Simulation summary

[GW (G₀W₀@r2SCAN)] monoclinic CdH4O2Br2 (space group C2/m, no. 12), on the lattice of MgH4O2Br2: theoretical smallest direct gap = 6.043 eV
[TM] Ga4AlN5 (space group I-4m2), at 2 GPa: theoretical smallest direct gap = 2.168 eV; vs experiment: Al0.2Ga0.8N (alloy, P63mc): optical gap = 3.88 eV (film, n-type, on sapphire, from transmission cut-off near 320 nm, nominal composition, optical transmission)
[HSE06] tetragonal Ga4PAs3 (space group I-42m, no. 121), on the lattice of Al4PAs3: theoretical smallest direct gap = 1.648 eV; vs experiment: Ga4PAs3 (alloy, F-43m): band gap = 1.72 eV (film, photoluminescence)
[r2SCAN+D4] trigonal ZnCdMgO3 (space group P-3m1, no. 164), -1% uniaxial strain along [0001]: theoretical smallest direct gap = 1.790 eV
[HSE03+SOC] La2GeMoO8 (space group I-4): theoretical smallest direct gap = 3.943 eV
[HSE06] cubic AgCaSrP (space group F-43m, no. 216): theoretical smallest direct gap = 0.429 eV
[SCAN] CuGa2AsSe2 (space group I-4m2) (remark: doubtful: the gap is so narrow that the bands may be crossed or inverted): theoretical smallest direct gap = 0.098 eV
[PBEsol+D3(BJ)] CaSbO2Cl (space group P21/m): theoretical smallest direct gap = 3.695 eV
[HSE06+D3] trigonal Sr2TeI2 (space group P-3m1, no. 164), -1% biaxial strain in the (0001) plane: theoretical smallest direct gap = 4.050 eV, energy relative to the unstrained cell = 1.073 meV/atom, mean in-plane stress, positive in tension = -0.378 GPa
[PBEsol] YSc5WO12 (space group P1), -2% biaxial strain in the (001) plane: theoretical smallest direct gap = 3.291 eV
[HSE06+D3(BJ)] Sn3TeSe8 (space group R-3m), +0.75% shear strain between [11-20] and [0001] (remark: doubtful: the gap is so narrow that the bands may be crossed or inverted): theoretical smallest direct gap = 0.967 eV
[rVV10] HBr phase III, at 0.5 GPa: theoretical smallest direct gap = 4.162 eV
[r2SCAN+D3(BJ)-ATM+SOC] tetragonal CaCsP (space group P4/nmm, no. 129), at 4 GPa: theoretical smallest direct gap = 1.870 eV
[WC] tetragonal YLiTe2 (space group I4_1/amd, no. 141): theoretical smallest direct gap = 0.742 eV
[MS-B86bl] monoclinic AgCuSc2Se4 (space group Cm, no. 8), at 6 GPa: theoretical smallest direct gap = 1.001 eV
[HSE06] orthorhombic CaK2Te2 (space group Ibam, no. 72): theoretical smallest direct gap = 3.253 eV
[HSE06+D3] La2S2BrI (space group Pmm2): theoretical smallest direct gap = 3.939 eV
[HSE06] hexagonal Al2SrAs2 (space group P6_3/mmc, no. 194): theoretical smallest direct gap = 1.364 eV
[WC] HgMoF6 (space group R-3m): theoretical smallest direct gap = 0.752 eV
[DD-RSH-CAM] tetragonal NbGaO4 (space group I-4, no. 82), +2% uniaxial strain along [110], other dimensions held: theoretical smallest direct gap = 9.381 eV
[HSE06] triclinic SnGaKSeS3 (space group P1, no. 1): theoretical smallest direct gap = 3.091 eV
[r2SCAN] orthorhombic Zn4CaSe4Te (space group Imm2, no. 44): theoretical smallest direct gap = 1.564 eV
[BEEF-vdW] thortveitite-type Y2Si2O7: theoretical smallest direct gap = 5.031 eV
[LDA] KNaBa2Br6 (space group R3), +0.75% biaxial strain in the (0001) plane: theoretical smallest direct gap = 4.103 eV